Computed values

We ran PBE+D3(BJ) on FSbSe2Sr (space group P4/nmm) and found that its volume is 23.7 Å³/atom.
When HfN2V (space group P-6m2) is calculated with r²SCAN, the volume is 10.1 Å³/atom.
When AgCuNi4Te8 (space group F-43m) is calculated with MACE-MPA-0 (machine-learned potential), the volume is 23.7 Å³/atom.
We ran GGA-PBEsol on AsAu3S3 (space group R3c) and found that its volume is 20.6 Å³/atom.
When LiMgO6Os2 (space group R32) is calculated with MACE-MPA-0 (machine-learned potential), the volume is 10.4 Å³/atom.
We ran PET-OMAD-S (machine-learned potential) on CdZnTe2 (space group P3m1) and found that its volume is 31.1 Å³/atom.
When Fe3TiV2 (space group P-3m1) is calculated with PET-OMat-S (machine-learned potential), the volume is 12.2 Å³/atom.
When Ga2AsSb (space group P3m1) is calculated with MACE-MPA-0 (machine-learned potential), the volume is 26.9 Å³/atom.
We ran PET-MAD-S 1.6 (machine-learned potential) on tantalum monophosphide (space group I41md) and found that its volume is 15.7 Å³/atom.
Measurements on ScN (Fm-3m) find a volume of 10.94 Å³/atom (diffraction). When rocksalt scandium(III) nitride (space group Fm-3m) is calculated with GGA-PBE, the volume is 11.5 Å³/atom.
Measurements on GaP (F-43m) find a volume of 20.24 Å³/atom (diffraction). When cubic gallium monophosphide is calculated with GGA-PBE, the volume is 20.8 Å³/atom.
Experimentally, CsI3 (Pnma) has a volume of 47.45 Å³/atom (diffraction). We ran PET-OMat-S (machine-learned potential) on caesium triiodide (space group Pnma) and found that its volume is 53.8 Å³/atom.